## zinc-blende gallium nitride
GGA-PBEsol results
static relative permittivity: 10.5
experimental value: static permittivity = 9.4 (zincblende, 300 K)

## Mg2SrN2 [#99], -1.5% uniaxial strain along [100]
GGA-PBEsol results
static relative permittivity: 21.9

## HfLi8O6 [#148]
GGA-PBEsol results
static relative permittivity: 12.7

## Al2GaYN4 [#156], on the lattice of InGaAl2N4
GGA-PBE results
static relative permittivity: 11.0

## Zn3S2Se [#156], +2.4% biaxial strain in the (11-20) plane
GGA-PBE results
remark: doubtful
static relative permittivity: 10.5

## CaKCO3F [#187], on the lattice of KSrCO3F
GGA-PBE results
static relative permittivity: 15.7

## GeSi5N8 [#6], -2.4% biaxial strain in the (100) plane
r²SCAN results
static relative permittivity: 7.9

## rhombohedral lanthanum aluminate, +2% biaxial strain in the (11-20) plane
GGA-PBEsol results
static relative permittivity: 30.0
experimental value: unstrained LaAlO3 (R-3c): static permittivity = 24.1 (single crystal, K11 and K33 about equal, at 145 GHz)

## NbPbBaKO6 [#216]
GGA-PBEsol results
static relative permittivity: 36.7

## GeTiO4 [#65], on the lattice of GeSiO4
GGA-PBEsol results
static relative permittivity: 27.5

## magnesium silicon nitride [#166]
GGA-PBEsol results
static relative permittivity: 15.3
experimental value: MgSiN2 (Pna21): static permittivity = 9.5 (powder)

## HfZrS4 [P-3m1], -0.8% uniaxial strain along [1-100]
PBE+D3(BJ) results
static relative permittivity: 33.8